First-principles data

PBEsol gives hexagonal Li3P [P63/mmc] (+2% biaxial strain in the (0001) plane) a theoretical band-gap energy of 0.7 eV.
PBE predicts that YBaPI2 [P-6m2, hexagonal] (P = 6 GPa) has a theoretical band-gap energy of 0.4 eV.
PBE+D3(BJ) gives wurtzite aluminium phosphide a theoretical band-gap energy of 2.0 eV. Measurements on AlP (sphalerite, F-43m) find a band gap of 2.5 eV (298 K).
r²SCAN gives Ba3VO5 [I4/mcm, tetragonal] a theoretical band-gap energy of 0.4 eV.
HSE06@PBE gives silicon dioxide [Fd-3m, cubic] a theoretical band-gap energy of 7.2 eV. Measurements on SiO2 (P3221) find an optical gap of 8.5 eV (the onset of absorption, not the exciton's peak, at 80 K, by optical absorption, on a single crystal).
r²SCAN predicts that rhombohedral perovskite potassium niobium oxide has a theoretical band-gap energy of 2.7 eV.
rev-vdW-DF2 predicts that WSiC2 [P3m1, trigonal] (P3m1 configuration, 38% heteroatomic pairs) has a theoretical band-gap energy of 0.0 eV.
r²SCAN predicts that SnSi2O6 [C2, monoclinic] (P = 3 GPa) has a theoretical band-gap energy of 4.1 eV.
rSCAN gives GeBiSbS4 [I-4m2, tetragonal] a theoretical band-gap energy of 0.0 eV.
r2SCAN+D4 gives Ag4CuAl5 [P-6m2, hexagonal] (applied [11-20]–[0001] shear of +3.38%) a theoretical band-gap energy of 0.0 eV.
HSE06@PBE gives BNbO4 [I41/amd] a theoretical band-gap energy of 4.9 eV.
GW (G₀W₀@PBEsol) predicts that GaBP2 [P-4m2] has a theoretical band-gap energy of 1.1 eV.
PBEsol predicts that Sn5Si3 [P1] (-0.8% biaxial strain in the (001) plane) has a theoretical band-gap energy of 0.0 eV.
PBEsol predicts that ordered Ge1.5Si1.5N4 [P-6, hexagonal] (-2% biaxial strain parallel to (0001)) has a theoretical band-gap energy of 3.4 eV.
PBE0 predicts that LiCuHBr [R3m, rhombohedral] has a theoretical band-gap energy of 4.5 eV.
PBEsol predicts that ordered Sn0.5Ge0.5Se0.5Te0.5 [R3m, rhombohedral] (ε_[0001] = +3%, uniaxial) has a theoretical band-gap energy of 0.3 eV.
PBEsol gives MgTiO3 [C2/m] a theoretical band-gap energy of 3.6 eV. Experimentally, MgTiO3 (R-3) has a band gap of 3.7 eV (298 K).
MS2 gives delafossite InAgO2 a theoretical band-gap energy of 0.3 eV. Experimentally, it has a band gap of 1.92 eV (α, delafossite).
PBEsol predicts that ordered Cd0.5Zn0.5SiO3 [R3, rhombohedral] has a theoretical band-gap energy of 3.0 eV.
HSE06@PBE predicts that AgInI2 [I4/mcm, tetragonal] has a theoretical band-gap energy of 1.3 eV.
PBE0@PBE gives WSeTe [P-6m2, hexagonal] (+3% biaxial strain parallel to (0001)) a theoretical band-gap energy of 1.4 eV.
PBEsol gives Ni3In2Bi2 [C2/m] (-2.4% biaxial strain in the (010) plane) a theoretical band-gap energy of 0.0 eV.
PBE predicts that ordered Na0.5Li0.5NbO3 [R3, rhombohedral] (+1% biaxial (10-10) strain at constant perpendicular cell length) has a theoretical band-gap energy of 3.2 eV.
HSEsol gives InScAl2O6 [Cm, monoclinic] a theoretical band-gap energy of 4.3 eV.
PBE predicts that NaSb [Fd-3m, cubic] has a theoretical band-gap energy of 0.0 eV. In experiments on NaSb (P21/c), the band gap is 0.82 eV.
rev-vdW-DF2 gives TiWTe4 [P-6m2, hexagonal] a theoretical band-gap energy of 0.0 eV.
LDA gives Pt5PdGe2Si [Amm2] (at 9 GPa) a theoretical band-gap energy of 0.0 eV.
PW91 predicts that rock salt barium monoselenide [Fm-3m, cubic] (P = 0.5 GPa) has a theoretical band-gap energy of 2.3 eV. Experiment gives BaSe (NaCl type, Fm-3m) at ambient pressure a band gap of 3.42 eV (single crystal, 2 K, indirect, X conduction band to Γ valence band).
HSEsol predicts that InAlO3 [R32, rhombohedral] (R32 configuration, 88% heteroatomic pairs) has a theoretical band-gap energy of 3.8 eV.
HSE06 gives ordered Sc0.25In0.5Ga0.25N [P3m1, trigonal] (P = 10 GPa) a theoretical band-gap energy of 2.1 eV.
HSEsol predicts that B3 magnesium selenide has a theoretical band-gap energy of 3.5 eV. Measurements on it find a band gap of 4.0 eV (zincblende).
HSE06@PBE gives trigonal LN a theoretical band-gap energy of 5.5 eV. In experiments on it, the band gap is 4.2 eV (trigonal, single crystal).